Computed values

We ran DFT-r2SCAN on SrAuIn2 (space group Cmcm) and found that its net magnetic moment μ is 0.00 Bohr magnetons per atom. When Sm2O3 (space group Immm) is calculated with r2SCAN+rVV10, the density is 6.71 g cm⁻³ and the energy above the convex hull of competing phases is 119 meV/atom. As measured, Sm2O3 (monoclinic, C2/m) has a density of 7.43 g/cm³. When CrSn15Te16 (space group Im-3m) is calculated with r2SCAN+rVV10, the incompressibility is 47 GPa. When Ni7UO2(BO4)2(BO3)2 (space group Pnnm) is calculated with r2SCAN+U, the average volume per atom is 9.5 Å³/atom. In experiments on Ni7UO2(BO4)2(BO3)2 (Pnnm), the volume is 9.52 Å³/atom (diffraction). When Heusler Pd2HfAl (space group Fm-3m) is calculated with DFT-r2SCAN, the density is 10.67 g cm⁻³, the energy above the convex hull of competing phases is -2 meV/atom, the energy of cohesion is 5.37 eV/atom and the electronic DOS g(E_F) is 0.55 per eV per atom. We ran r2SCAN+rVV10, harmonic on ordered HgTe0.75Se0.25 (space group I-42m) and found that its minimum optical phonon frequency at q = 0 (r2SCAN, imaginary given as negative) is 9 cm-1, its r2SCAN maximum zone-center phonon frequency without the nonanalytic correction is 159 cm-1, its lowest phonon frequency at cell-doubling wave vectors from r2SCAN (negative values denote imaginary modes) is -4 cm-1 and its highest phonon frequency calculated with r2SCAN is 162 cm-1. When Ag2ZnGeS4 (space group I-42m) (elements: Ge and Zn) is calculated with DFT-r2SCAN, the lowest Ge–Zn antisite pair formation energy is 1.30 eV. When a dilute Co solute in Ti4C3 (space group C2/m) is calculated with DFT-r2SCAN, the Co solution enthalpy is 1.35 eV, the E_sol(Co) at the solubility limit is 1.86 eV and the V(cell with one Co solute) − V(pristine cell) is 9.3 Å^3.